First-principles data

At the DFT-PBEsol level, SrNiSi (space group P4/nmm) (remark: without LO-TO splitting) shows a highest zone-center phonon frequency of 360 cm⁻¹. According to r2SCAN+D3(BJ), Br2ICl (space group C2/m) (remark: doubtful: it relaxed to a cell whose proportions differ from the given one's by over 8%; without LO-TO splitting) has a highest zone-center phonon frequency of 262 cm⁻¹. At the HISS level, B2 CoFe (space group Pm-3m) (-1.2% biaxial strain in the (110) plane) (remark: without LO-TO splitting) shows a highest zone-center phonon frequency of 303 cm⁻¹. According to DFT-PBEsol, GaVO4 (space group I41/amd) (at 6 GPa) (remark: without LO-TO splitting) has a highest zone-center phonon frequency of 970 cm⁻¹. At the r2SCAN+rVV10 level, SnS2 (space group R-3m) (on the lattice of ZrS2) (remark: without LO-TO splitting) shows a highest zone-center phonon frequency of 341 cm⁻¹. In experiments on unstrained SnS2 (P-3m1), the highest zone-centre phonon is 339 cm⁻¹ (single crystal, room-temperature far-infrared reflectivity). According to hybrid DFT (HSE06), chalcopyrite ZnGeP2 (-1% biaxial strain in the (110) plane) (remark: without LO-TO splitting) has a highest zone-center phonon frequency of 409 cm⁻¹. In the lab, unstrained ZnGeP2 (I-42d) shows a highest zone-centre phonon of 399 cm⁻¹ (optical phonon spectroscopy). At the PET-MAD-S 1.6 (machine-learned potential) level, Sr2SH2 (space group I4/mmm) (remark: without LO-TO splitting) shows a highest zone-center phonon frequency of 1005 cm⁻¹. According to hybrid DFT (HSE06), Cs2Cd2SPo2 (space group C2/m) (+1% uniaxial strain along [001]) (remark: without LO-TO splitting) has a highest zone-center phonon frequency of 310 cm⁻¹. At the DFT (r2SCAN) level, C15 TiCr2 (-0.5% uniaxial strain along [111]) (remark: without LO-TO splitting) shows a highest zone-center phonon frequency of 412 cm⁻¹. At the MACE-MPA-0 (machine-learned potential) level, Sn2AlNbO6 (space group Pmm2) (remark: without LO-TO splitting) shows a highest zone-center phonon frequency of 784 cm⁻¹. At the hybrid DFT (HSE06) level, Hf4CB3 (space group Pm-3m) (remark: without LO-TO splitting) shows a highest zone-center phonon frequency of 587 cm⁻¹. At the rev-vdW-DF2 level, ZrRu3B (space group Pm-3m) (remark: without LO-TO splitting) shows a highest zone-center phonon frequency of 637 cm⁻¹.